[PBE+D3(BJ)] SnSSe (#156), niobium-for-tin substitution (site 2 of 2), doped with 25% niobium: lattice constant a = 3.666 Å, lattice constant c = 11.88 Å, mean distance from the doped site to its 6 nearest neighbours = 2.585 Å, change in volume per atom = -3.802 %
[WC] In (I-43d), (001) surface, 9.0 Å film: calculated band gap = 0.00 eV; vs experiment: bulk In (phase not stated): band gap 0 eV (a metal, no gap)
[WC] lanthanum gold germanide LaAuGe (#186), (11-20) slab, 6.7 Å thick film: work function = 3.61 eV
[r²SCAN+rVV10] LiBiCl2Br2 (#65), 2D form, 1 ML: cleavage energy = 0.23 J/m²
[PBE+D3(BJ)] tolbachite (CuCl2), 2D form, layer count 2: magnetic moment = 0.33 μB per atom
[PBE] platinum palladium silicide PtPdSi2 (#11): lattice constant a = 5.619 Å, lattice constant b = 3.574 Å, lattice constant c = 6.064 Å, density = 9.754 g/cm³, mean distance to the nearest neighbour = 2.447 Å, β of the conventional cell = 90.16 °
[PW91] (11-20) Ga2PSb surface (#156), 6.2 Å thick film: electron affinity = 4.65 eV
[HSE06] cadmium arsenide CdAs (#61), (010) slab, 7.8 Å thick film: electron affinity = 3.62 eV
[r2SCAN] SnGe2O6 (#5), bismuth-for-tin substitution, 1-in-4 replacement: lattice constant a = 9.289 Å, lattice constant b = 4.926 Å, lattice constant c = 5.863 Å, mean distance from the doped site to its 4 nearest neighbours = 2.109 Å, change in volume per atom = 1.329 %
[revPBE] magnesium mercury zinc sulfide MgHgZnS3 (#156), (11-20) slab, 6.0 Å thick film: ionization energy = 5.85 eV
[HSE06@PBE] Ge4SSe7 (C2): calculated widest gap near the Fermi level = 2.590 eV, calculated gap between filled and empty levels = 2.590 eV
[PBEsol] GeSiO4 (C2221), (110) surface, 5.0 Å film: ionization energy = 8.48 eV
[PBE] (001) C11b MoSi2 surface, 15.6 Å thick film: density of states within about 0.2 eV of the Fermi level = 0.246 states/eV per atom
[PBEsol] TiSiO4 (#216), neutral oxygen vacancy, periodic cell with 24 atoms: mean outward shift of the defect site's first shell of neighbours = -0.223 Å, largest shift of a host atom = 0.298 Å
[PBEsol] magnesium nickel titanium oxide MgNiTi2O6 (#146), neutral titanium antisite on the nickel site, periodic cell with 40 atoms: mean outward shift of the defect site's first shell of neighbours = -0.069 Å, largest shift of a host atom = 0.098 Å
[HSE06@PBE] GaSBr (Pmmn): calculated widest gap near the Fermi level = 2.153 eV, calculated gap between filled and empty levels = 2.153 eV
[vdW-DF-cx] Nb2WV3C3 (R3): energy of mixing from NbVC and WVC in the P3m1 structure = -11.20 meV/atom
[PBE] baddeleyite-type TiO2 (P21/c), (001) surface, 10.0 Å film: electron affinity = 4.93 eV; vs experiment: TiO2 (rutile, P42/mnm): electron affinity 3.9 eV (approximate)
[revTPSS] α-Si3N4 (P31c) (remark: doubtful: it includes the strain energy of another functional's geometry): formation energy = -1.16 eV per atom; vs experiment: formation enthalpy -828.7 kJ/mol (powder, 298.15 K, fluorine combustion calorimetry)
[PBE] lithium silver oxide LiAg3O2 (#72): lattice constant a = 6.071 Å, lattice constant b = 10.00 Å, lattice constant c = 5.736 Å, density = 6.912 g/cm³, mean distance to the nearest neighbour = 2.099 Å, mean distance from Ag to its 2 nearest neighbours = 2.146 Å; vs experiment: a = 5.974, b = 9.945, c = 5.694 Å (diffraction, on the paper's own axes), density 7.04 g/cm³
[r²SCAN+D4] SrAlSi (P-6m2), (11-20) surface, 4.2 Å film: work function = 3.44 eV
[r2SCAN] manganese nickel aluminum silicide MnNiAlSi (#216), (110) slab, 4.0 Å thick film: work function = 4.58 eV
[PBE] rock-salt ZnO (Fm-3m): volume = 10.1 Å³ per atom; vs experiment: ZnO (P63mc): volume 11.80 Å³/atom (diffraction)
[LDA] (001) Ga2Ge2O7 surface (#15), 13.9 Å thick film (remark: doubtful: it includes the strain energy of another functional's geometry): surface energy = 1.07 J/m²
[PBEsol] β-Ga2O3 (#12), nitrogen-for-oxygen substitution (site 3 of 3), 1-in-18 replacement: substitution energy = 4.63 eV
[PBE] CuPt intermetallic (#123), (110) slab, 3.9 Å thick film: work function = 5.29 eV
[PBE] (111) Cu3Au-type PtCu3 surface, 8.6 Å thick film: surface energy = 1.39 J/m²
[PBEsol] chromium iron telluride CrFeTe2 (#164), (10-10) slab, 10.4 Å thick film: magnetic moment = 1.02 μB per atom
[PBEsol] manganese oxide Mn3O4 (#141), iron-for-manganese substitution (site 1 of 2), 1-in-12 replacement: net spin moment of the cell = 12.92 μB, largest spin moment on one atom = 4.043 μB
[HSE06+D3(BJ)] SiGe3O8 (#5): calculated band gap = 5.83 eV
[optB86b-vdW] HfZr2N3 (Immm), (001) surface, 14.4 Å film (remark: doubtful: it includes the strain energy of another functional's geometry): surface energy = 2.94 J/m²
[PBEsol] PdPt3 intermetallic (#221): volume = 14.9 Å³ per atom